Calculated properties

Eu2Mg7Pr2Ge6 [C2/m] | PBE+U | formation energy: -0.53 eV atom⁻¹
GeSi5C6 [P3m1] | DFT (PBEsol) | computed band gap Eg: 1.60 eV
GaAlPSb [Pmm2], +1% biaxial strain in the (010) plane | PET-OMat-S+D3(BJ) (machine-learned potential) (remark: without LO-TO splitting) | top zone-centre optical mode: 399 1/cm
NbTaLi2O6 [R3], +1.6% biaxial strain in the (0001) plane | PET-MAD-S 1.6 (machine-learned potential) | average volume per atom: 10.7 Å^3/atom
Ag2Li7N3 [R-3m] | DFT (PBE) | computed band gap Eg: 0.59 eV
PtSnZr2Se8, sheet, +1.6% uniaxial strain along a shortest lattice vector, other dimensions held | PET-OMat-S (machine-learned potential) | ΔE vs. the undeformed cell: 1.481 meV atom⁻¹ | σ2D (uniaxial, tensile positive): 0.723 N/m
WTiAs2 [Imm2], -1% biaxial strain in the (010) plane | DFT (PBEsol) | a: 3.296 Å | lattice constant b: 3.426 Å | c-axis length: 11.28 Å | ρ: 9.949 g/cc | average nearest-neighbor distance: 2.529 Å | minimum first-shell coordination distance d_min of As: 2.520 Å
AlBN2 [R3m], +2% biaxial strain in the (0001) plane, other dimensions held | DFT (r2SCAN) | average nearest-neighbor distance: 1.658 Å | minimum first-shell coordination distance d_min of Al: 1.824 Å | d_max from Al to its first coordination shell: 1.881 Å
rubidium auride (RbAu) [Pm-3m], +2.25% biaxial strain in the (001) plane, other dimensions held | DFT (PBE) | ΔE vs. the undeformed cell: 3.000 meV atom⁻¹ | mean biaxial stress (tension positive): 0.590 GPa
PbCdSe2 [P4/mmm] | DFT-LDA | single-crystal elastic constant C33: 142.2 GPa | single-crystal elastic constant C44: 20.50 GPa
sodium bismuth sulfide (NaBiS2) [I4_1/amd] | HSE06@PBE | computed band gap Eg: 1.17 eV [observed: NaBiS2 (alloy, Fm-3m): band gap = 1.4 eV (nanostructure, optical absorption)]
GaAu3 [Pm-3m] | DFT (r2SCAN) | N(E) within ~0.2 eV of EF: 0.344 states/eV per atom | average Fermi velocity: 9.957 10⁵ m/s
Al2CuRh [P4/mmm], +2% biaxial strain in the (001) plane | WC | N(E) within ~0.2 eV of EF: 0.352 states/eV per atom | average Fermi velocity: 6.206 10⁵ m/s
MoCaBa2O6 [I4/m] | DFT (PBE) | average volume per atom: 15.1 Å^3/atom [observed: MoCaBa2O6 (Fm-3m): volume = 14.71 Å³/atom (diffraction)]
Ge2Sc2S5, sheet | DFT (PBEsol) | formation energy: -1.18 eV atom⁻¹
TiSO5 [Pnma], at 1.5 GPa | optB88-vdW | computed band gap Eg: 2.18 eV
BiTl [P4/mmm] | PBE+D3 | average volume per atom: 31.2 Å^3/atom
Ga5AlP4As2 [P3m1], -1.6% uniaxial strain along [11-20] | DFT (PBEsol) | ΔE vs. the undeformed cell: 2.045 meV atom⁻¹ | axial stress under uniaxial loading (tensile positive): -1.897 GPa
KYBiTaO6 [P4mm] | DFT-LDA | direction-averaged hole mass mh (harmonic mean): 1.074 m_0
SiGe5N8 [Pm], -3% biaxial strain in the (001) plane | PET-OMat-S (machine-learned potential) | ΔE vs. the undeformed cell: 25.89 meV atom⁻¹ | mean biaxial stress (tension positive): -11.46 GPa
In3SbPAs [P3m1] | PET-OMAD-S (machine-learned potential) | average volume per atom: 29.2 Å^3/atom
Al3Co2Sm [P6/mmm] | DFT (PBEsol) | average volume per atom: 15.8 Å^3/atom
Hg3Bi2S2Cl8 [C2/m], -3% biaxial strain in the (001) plane, other dimensions held | r²SCAN+D3(BJ) | average nearest-neighbor distance: 2.576 Å | minimum first-shell coordination distance d_min of Bi: 2.613 Å | d_max from Bi to its first coordination shell: 2.985 Å
MoWSe2Te2 [P-6m2] | DFT-LDA | computed min. direct gap: 0.819 eV
Hf2W2SeTe7 [P3m1] | DFT (r2SCAN) (remark: doubtful: it includes the strain energy of another functional's geometry) | formation energy: -0.42 eV atom⁻¹
Al4PAs3 [R3m] | GFN1-xTB (tight binding) | single-crystal elastic constant C44: 25.78 GPa | Poisson's ratio from the Hill-averaged bulk and shear moduli: 0.306 | Vickers hardness predicted by an empirical model: 4.551 GPa | polycrystalline longitudinal elastic wave velocity vl: 5.554 km s⁻¹ | polycrystalline shear wave velocity: 2.934 km s⁻¹ | elastic-constant Debye temperature TD: 350.9 K
HgCd7S8 [Cm] | PBEsol+D3 | direction-averaged hole mass mh (harmonic mean): 0.308 m_0
Al2Ga [I4/mmm] | DFT (PBE) | lowest q = 0 optical phonon frequency ν_opt (minus sign if imaginary): 80.37 1/cm
Sn4S5Se2Te [Cm] | DFT (PBEsol) | formation energy: -0.35 eV atom⁻¹
zinc-blende GaAs [F-43m] | DFT (r2SCAN) | computed min. direct gap: 0.935 eV [observed: band gap = 1.42 eV (300 K, bulk)]
Sn2CoAs2O10 [P2_1/c] | PBE+U | formation energy: -1.77 eV atom⁻¹
cubic PZO [Pm-3m] | WC | computed band gap Eg: 2.33 eV